{"compound": "tetrataenite (NiFe)", "method": "PBEsol", "net magnetic moment [μB/atom]": 1.58, "experimental value": "Fe0.5Ni0.5 (alloy, Fm-3m): saturation moment per atom = 1.69 μB (experimental value quoted from Swartzendruber et al.)"}
{"compound": "(001)-oriented baddeleyite-type TaNO surface", "system": "slab thickness = 5.2 Å", "method": "PBE0@PBE", "ionization energy [eV]": 7.53}
{"compound": "TaNbCo4", "space_group": "F-43m", "system": "Mn substituting for Co, 1 in 16", "method": "PBE", "lattice constant a [Å]": 6.733, "mean distance from the doped site to its 6 nearest neighbours [Å]": 2.364, "change in volume per atom [%]": 0.505}
{"compound": "Nb2Cr2CN", "space_group": "P4mm", "system": "Ta substituting for Nb (next to 4 C and 1 N), 1-in-8 replacement", "method": "r2SCAN", "lattice constant a [Å]": 3.047, "lattice constant c [Å]": 7.290, "mean distance from the doped site to its 5 nearest neighbours [Å]": 2.181, "change in volume per atom [%]": -0.071}
{"compound": "Cu4O3", "space_group": "I41/amd", "system": "neutral O vacancy (site 1 of 2), 28-atom cell", "method": "r2SCAN", "density of states within about 0.4 eV of the Fermi level [states/eV per atom]": 0.279, "spin polarisation near the Fermi level [%]": -33.28, "largest spin moment on one atom [μB]": 0.567}
{"compound": "Mo2S3Se", "space_group": "P2_1/m", "method": "HSE06", "calculated band gap [eV]": 1.36, "experimental value": "Mo2S3Se (alloy, P63/mmc): optical gap = 1.79 eV (1 layer, photoluminescence)"}
{"compound": "Zn6Se2STe3", "space_group": "P31m", "method": "PET-MAD-S 1.6 (machine-learned potential)", "volume [Å³/atom]": 25.1}
{"compound": "Re3As2S3", "space_group": "P-62m", "system": "neutral Re vacancy, 24-atom supercell, elemental reference states", "method": "PBE", "remark": "doubtful: it includes the strain energy of another functional's geometry", "formation energy [eV]": -1.19}
{"compound": "La3Si3Sb", "space_group": "P-6m2", "method": "LDA", "lattice constant a [Å]": 4.621, "lattice constant c [Å]": 9.906}
{"compound": "(010)-oriented YScIn2N4 surface", "space_group": "C2/m", "system": "slab thickness = 8.3 Å", "method": "PBEsol", "work function [eV]": 3.88}
{"compound": "(001)-oriented orthorhombic IrSi surface", "system": "slab thickness = 9.4 Å", "method": "PBEsol", "density of states within about 0.2 eV of the Fermi level [states/eV per atom]": 0.517}
{"compound": "(11-20)-oriented delta-WN surface", "system": "slab thickness = 10.0 Å", "method": "PBE", "work function [eV]": 4.46, "experimental value": "WN (phase not stated): work function = 5 eV"}
{"compound": "BaSrSi4", "space_group": "P2/m", "system": "As substituting for Si (site 1 of 2), 1 in 16", "method": "PBE", "density of states within about 0.4 eV of the Fermi level [states/eV per atom]": 0.311}
{"compound": "(10-10)-oriented anti-NiAs-type NbN surface", "system": "slab thickness = 5.2 Å", "method": "PBEsol", "density of states within about 0.2 eV of the Fermi level [states/eV per atom]": 0.785}
{"compound": "Ag4Br3Cl", "space_group": "Pm-3m", "system": "neutral interstitial Br, 32-atom supercell, elemental reference states", "method": "PBE", "formation energy [eV]": 0.88}
{"compound": "(110)-oriented alpha-WSi2 surface", "system": "slab thickness = 6.8 Å", "method": "PBEsol", "density of states within about 0.2 eV of the Fermi level [states/eV per atom]": 0.679}